First-principles data

## BaSrCdAs2(110) slab (Cmc2_1, No. 36), 8.7 Å film
r2SCAN results
ionization energy: 2.93 eV

## Hf3TiPd2 (P4mm, No. 99)
r2SCAN results
unit cell dimension a: 3.226 Å
c-axis lattice parameter: 10.65 Å
ρ_calc: 11.93 g/cm^3
average nearest-neighbor distance: 2.829 Å
Ti–neighbour distance averaged over the 14 closest atoms: 3.035 Å

## CdHgZn2S3Se (Cm, No. 8)
HSE06 results
GH: 23.52 GPa
E_VRH: 62.76 GPa
excess enthalpy over a mechanical mixture of Cm Hg2Zn2S3Se and Cm Cd2Zn2S3Se: -2.364 meV/atom
Voigt-Reuss-Hill Poisson ratio ν_VRH: 0.334
vL (polycrystal): 4.160 km s⁻¹
speed of sound (shear waves, polycrystal): 2.076 km s⁻¹

## ScPd (Pm-3m, No. 221), substitutional Cd on the Pd site (Cd_Pd), 1 in 16
r2SCAN results
unit cell dimension a: 3.308 Å
mean dopant-site bond length (CN = 8): 2.942 Å
ΔV/V (per-atom volumes): 1.191 %

## Ga5P2AsSb2 (Imm2, No. 44)
r2SCAN results
effective mass of electrons: 0.07 mₑ

## PtPdNi2 (R3m, No. 160)
SevenNet-0 (machine-learned potential) results
bulk modulus: 207 GPa

## Sc4In3AlN8 (R3m), neutral In vacancy (site 1 of 3), 48-atom cell
PBEsol results
remark: doubtful: the moment doesn't fit the electron count, so bands are partly filled on this k-mesh
M_tot per cell: 1.187 μB
largest local magnetic moment (spin contribution): 0.264 μB

## Cu2ZnSnSe4 (I-42m), Co substituting for Cu, 1 in 8
WC results
remark: doubtful: the moment doesn't fit the electron count, so bands are partly filled on this k-mesh
M_tot per cell: 2.377 μB
largest local magnetic moment (spin contribution): 2.084 μB

## MgIrZn (C2/m, No. 12), neutral antisite Mg on the Zn sublattice (Mg_Zn), 36-atom cell
r2SCAN results
density of states N(E) averaged over approximately EF ± 0.4 eV: 0.519 states/eV per atom

## Eu4NiPtCu2Al8 (Cm, No. 8)
HSE06 results
remark: doubtful: it includes the strain energy of another functional's geometry
formation energy per atom: -0.49 eV per atom

## NaAsS2 (C2/c)
HSE06 results
volume: 22.8 A^3/atom
expt.: NaAsS2 (P21/c): volume 23.13 Å³/atom (diffraction)

## Y2CoZn (Fm-3m, No. 225), substitutional Cu on the Co site (Cu_Co), 1 in 8
r2SCAN results
substitution energy E_sub: -0.73 eV

## CaAu4Cd2 (I4/mmm, No. 139)
PBEsol results
density of states N(E) averaged over approximately EF ± 0.2 eV: 0.273 states/eV per atom

## Pb5SSe2Te2 (Immm), neutral Se vacancy, 30-atom cell, from the pure elements
optB88-vdW results
remark: doubtful: it includes the strain energy of another functional's geometry
defect formation enthalpy ΔHf: 2.54 eV

## Y5Sc4In4 (I4/m), (101) surface, 4.4 Å film
r2SCAN+D3(BJ) results
density of states N(E) averaged over approximately EF ± 0.2 eV: 0.809 states/eV per atom

## Ti4O5 (I4/m, No. 87)
r2SCAN+D3(BJ) results
density of states N(E) averaged over approximately EF ± 0.4 eV: 0.493 states/eV per atom

## Ti4C2SSe (P-6m2, No. 187)
r2SCAN+D3(BJ)-ATM results
calculated electronic band gap: 0.00 eV

## Al6As5Sb (P-4m2), Ge substituting for As (site 3 of 3), 1 in 20
HSE06 results
calculated largest gap near EF: 1.601 eV
calculated ε(lowest unoccupied) − ε(highest occupied): 0.000 eV

## RbMgSbBr6(11-20) slab (P312, No. 149), 10.6 Å film
HSE06 results
specific surface energy: 0.11 J m-2

## CrRh3 (Pm-3m, No. 221), substitutional Ru on the Rh site (Ru_Rh), 1 in 24
r2SCAN results
remark: doubtful
substitution energy E_sub: 0.29 eV

## TaRuRh2 (P4/mmm), Pt substituting for Ru, 1 in 8
r2SCAN results
density of states N(E) averaged over approximately EF ± 0.4 eV: 0.678 states/eV per atom

## BiAlO3, (100) film, about 8 Å thick (on the ordered crystal's own axes), with La for the outermost Bi
HSEsol results
calculated minimum direct energy gap: 3.912 eV

## Ni3Fe(100) slab (P4/nmm, No. 129), 3.7 Å film
r2SCAN+rVV10 results
net spin moment: 1.38 Bohr magnetons per atom

## Ti3Ir (Immm), (010) surface, 4.4 Å film
HSE06 results
density of states N(E) averaged over approximately EF ± 0.2 eV: 1.254 states/eV per atom

## Rb2MnF4 (C2/m, No. 12), substitutional Bi on the Mn site (Bi_Mn), 1 in 4
PBEsol+U results
M_tot per cell: 4 μB
largest local magnetic moment (spin contribution): 4.636 μB

## AgCu2PS4 (Pmn2_1, No. 31), substitutional Pd on the Cu site (Pd_Cu), 25% Pd
PBEsol results
calculated largest gap near EF: 0.794 eV
calculated ε(lowest unoccupied) − ε(highest occupied): 0.000 eV

## Ag2CdO4 (I41/a)
HSE06 results
unit cell dimension a: 5.904 Å
c-axis lattice parameter: 9.981 Å
ρ_calc: 7.487 g/cm^3
average nearest-neighbor distance: 2.044 Å
Ag–neighbour distance averaged over the 4 closest atoms: 1.982 Å

## Mn3Sn (P6_3/mmc, No. 194)
PBEsol results
net spin moment: 1.25 Bohr magnetons per atom

## HgZn2S3(100) slab (Imm2, No. 44), 5.8 Å film
MACE-MPA-0 (machine-learned potential) results
specific surface energy: 0.34 J m-2

## TiNi5(010) slab (Cmmm, No. 65), 15.8 Å film
r2SCAN results
specific surface energy: 2.34 J m-2

## Cd3Zn2SeTe4 (R3m), neutral Zn vacancy (site 1 of 2), 40-atom cell, from the pure elements
PBEsol results
remark: doubtful
defect formation enthalpy ΔHf: 2.09 eV

## TaNi4Ga(100) slab (C2/m, No. 12), 6.4 Å film
HSE06 results
vacuum work function: 4.71 eV